crystal & space group & system & observed & functional & remark & result \\
\hline
VF2Cl2 & P2/c & P = 6 GPa & - & r²SCAN & - & magnetization M 0.20 μ_B/atom \\
LaAgCdAs2 & P3m1 & - & - & PBEsol & - & cell volume per atom 23.4 Å^3/atom \\
CsRbK2Au2Sb2 & Pm & -1% biaxial strain in the (001) plane & - & PBE0 & - & calculated band-gap energy 2.18 eV \\
ordered In0.5Ga0.5As & Cm & +1.5% (001) biaxial strain, out-of-plane dimension fixed & - & PBEsol & - & energy difference ΔE with respect to the unstrained lattice 4.820 meV per atom; avg. in-plane stress (+ = tension) 1.964 GPa \\
AlIn2Se2S2 & C2/m & - & - & MACE-MPA-0 (machine-learned potential) & - & E_form -0.56 eV/atom \\
CuNCO & Cmcm & - & - & r²SCAN+D3(BJ) & - & E_form 0.32 eV/atom \\
chalcostibite copper antimony disulfide & - & under uniaxial strain of -2.4% in the [010] direction & unstrained CuSbS2 (Pnma): smallest direct gap = 1.6 eV (300 K, optical absorption) & PBEsol & - & calculated minimum direct band gap 1.044 eV \\
NbTiMo4 & Cmmm & - & - & r²SCAN & - & cell volume per atom 16.0 Å^3/atom \\
Y3PdAl3Si2 & P-62m & - & - & r²SCAN & - & electrical resistivity at 300 K 49.9 uOhm cm \\
ordered PbSn2Se2.5Te0.5 & P3m1 & - & - & AK13 & - & electron effective mass 0.24 m₀ \\
Sr3PbSe4 & P4/mmm & - & - & r²SCAN & without LO-TO splitting & maximum zone-center phonon frequency (no LO-TO splitting) 159 cm^-1 \\
Co3CdN & Pm-3m & - & - & PBEsol & - & D(E) averaged from about 0.2 eV below to about 0.2 eV above EF 1.006 states/eV per atom; electron spin polarization in an energy window around EF -44.98 %; maximum local spin moment 0.994 μB \\
ordered CuGa0.5Al0.5Se2 & I-4 & - & - & r²SCAN & - & cell volume per atom 21.7 Å^3/atom \\
ordered Sn0.5Ge0.5S0.5Te0.25Se0.25 & Pm & - & - & rVV10 & - & bulk modulus 27 GPa \\
LaPtGe & Fdd2 & - & - & HSE06 & - & cell volume per atom 23.0 Å^3/atom \\
TiRuPtAl & I-4m2 & - & - & HISS & - & D(E) averaged from about 0.4 eV below to about 0.4 eV above EF 0.193 states/eV per atom \\
CdPbSeTe & P3m1 & P = 4.5 GPa & - & r²SCAN+D3(BJ) & - & relative change in volume ΔV/V0 -12.23 % \\
Ca3Tl3SeS2Cl3 & Cm & +2% [100] uniaxial strain, lateral dimensions fixed & - & r²SCAN+rVV10 & - & wavenumber of the lowest-lying optical phonon at the Brillouin zone centre (negative if imaginary) 41.45 cm^-1 \\
ordered Mg0.5Cd0.25Zn0.25Te & P-42m & - & - & PBEsol+U & - & C13 34.17 GPa; C33 52.72 GPa; C44 18.95 GPa; Poisson's ratio (Voigt–Reuss–Hill average) 0.342; longitudinal wave speed cL in a polycrystal 3.534 km s⁻¹; transverse wave speed cT in a polycrystalline solid 1.732 km s⁻¹ \\
RbTaF6 (rubidium hexafluorotantalate) & Fm-3m & - & - & vdW-DF-C09 & - & cell volume per atom 24.3 Å^3/atom \\
Sc2AsN & P4/mmm & - & - & PBEsol+SOC & - & D(E) averaged from about 0.2 eV below to about 0.2 eV above EF 0.080 states/eV per atom \\
Sr2Pd & I4/mmm & - & - & PBEsol & - & electrical resistivity at 300 K 20.5 uOhm cm \\
MnCo2Ge & Fm-3m & under uniaxial strain of +0.8% in the [111] direction & - & MACE-MPA-0 (machine-learned potential) & - & energy difference ΔE with respect to the unstrained lattice 0.742 meV per atom; uniaxial stress (tension positive) 2.487 GPa \\
Na4Ag2Br3Cl3 & Amm2 & - & - & LDA & doubtful: it includes the strain energy of another functional's geometry & E_form -1.39 eV/atom \\
BaMgZn2 & Amm2 & - & - & HSE06 & - & calculated band-gap energy 0.00 eV \\
ordered Cs2NaP0.5As0.5 & P-6m2 & - & - & PBEsol & - & elastic-constant Debye temperature TD 131.6 K \\
Cs2NaScH6 & Fm-3m & - & - & LDA & - & electron effective mass 0.78 m₀ \\
BaAl2Ge2O8 & P-3 & - & - & rigid-ion Morse (force field) & - & Voigt–Reuss–Hill shear modulus 33.61 GPa; Young's modulus (Voigt–Reuss–Hill average) 86.89 GPa; C11 136.9 GPa; C12 57.71 GPa; C13 37.99 GPa; C33 100.2 GPa \\
Ca2HgNAs & P4/mmm & - & - & HSE06 & - & D(E) averaged from about 0.2 eV below to about 0.2 eV above EF 0.108 states/eV per atom; Voigt–Reuss–Hill shear modulus 43.85 GPa; Young's modulus (Voigt–Reuss–Hill average) 108.9 GPa; C11 129.3 GPa; C12 27.83 GPa; C13 45.75 GPa \\
ZnIn2SnN4 & I-4 & +4.5% shear, axes [100] and [001] & - & PBEsol & - & wavenumber of the lowest-lying optical phonon at the Brillouin zone centre (negative if imaginary) 123.6 cm^-1 \\
3C-aluminum nitride & - & - & AlN (F-43m): static permittivity = 8.07 (film, from the ellipsometric dielectric function) & N12 & - & low-frequency dielectric constant 8.6 \\
ordered Mg0.25Cd0.5Hg0.25S & Pm & under uniaxial strain of +2.4% in the [001] direction & - & PBEsol & - & cell volume per atom 24.5 Å^3/atom \\